When TiPt3 (Pm-3m) is measured, the volume is 14.80 Å³/atom (diffraction). When Cu3Au-type TiPt3 is calculated with vdW-DF2, the volume is 16.8 Å³/atom.

When Li4CdN2 [R-3m] is calculated with PBEsol+U, the volume is 10.9 Å³/atom.

When SrPbS2 [R-3m] is calculated with PET-OMat-S (machine-learned potential), the volume is 27.6 Å³/atom.

We ran GGA-PBEsol on Sr2TaNO3 [Cmcm] ((010) in-plane biaxial strain of -1.2%) and found that its volume is 14.3 Å³/atom.

We ran GGA-PBEsol on Li5CuO4 [C2/m] ((100) in-plane biaxial strain of -0.5%) and found that its volume is 9.3 Å³/atom.

When Ru4NiPd3P4 [P-43m] is calculated with r²SCAN, the volume is 13.9 Å³/atom.

When Pt2Cu3 [R-3m] is calculated with HISS, the volume is 13.4 Å³/atom.

When La2AuSb [P4/mmm] is calculated with PET-OMat-S (machine-learned potential), the volume is 29.0 Å³/atom.

When InGa2P2As [I-4m2] (pressure: 0.5 GPa) is calculated with PET-MAD-S 1.6 (machine-learned potential), the volume is 22.7 Å³/atom.

We ran SOGGA on B2AsSb [R3m] (-1.5% uniaxial strain along [1-100]) and found that its volume is 15.5 Å³/atom.

We ran PET-OMat-S (machine-learned potential) on Rb2ZrBr6 [I4/m] and found that its volume is 37.6 Å³/atom.

We ran PET-OMAD-S (machine-learned potential) on Sr6N2BiSb [Fm-3m] and found that its volume is 27.3 Å³/atom.

We ran HSE on HfOSe [P4/nmm] and found that its volume is 14.4 Å³/atom.

When PtAl4Sn [P4/mmm] is calculated with r²SCAN+rVV10, the volume is 19.6 Å³/atom.

We ran HSE on Pb2GeSe2Te [P3m1] and found that its volume is 29.0 Å³/atom.

We ran r²SCAN on GaAl2N3 [P63mc] (at 16 GPa) and found that its volume is 10.0 Å³/atom.

When Mg4RhAg [P4/mmm] is calculated with LAK, the volume is 18.4 Å³/atom.

When ZrPdCu4 [F-43m] is calculated with r²SCAN+rVV10, the volume is 13.3 Å³/atom.

Experimentally, NbS (P63/mmc) has a volume of 15.42 Å³/atom (diffraction). We ran AM05+SOC on NiAs-type niobium monosulfide and found that its volume is 15.2 Å³/atom.

We ran GGA-PBEsol on SrAg2Cu [R3m] and found that its volume is 22.6 Å³/atom.

We ran GGA-PBEsol on Cs4Sn3PbSb4 [P3m1] and found that its volume is 40.3 Å³/atom.

We ran PET-OMAD-S (machine-learned potential) on La3In2 [Immm] ((010) in-plane biaxial strain of -1.2%) and found that its volume is 29.8 Å³/atom.

We ran SevenNet-l3i5 (machine-learned potential) on ordered Ge0.25Si0.75 [Pmma] (+2% strain applied along the [100] axis) and found that its volume is 21.4 Å³/atom.

When RuMoSi4C6 [P3m1] is calculated with r²SCAN, the volume is 11.0 Å³/atom.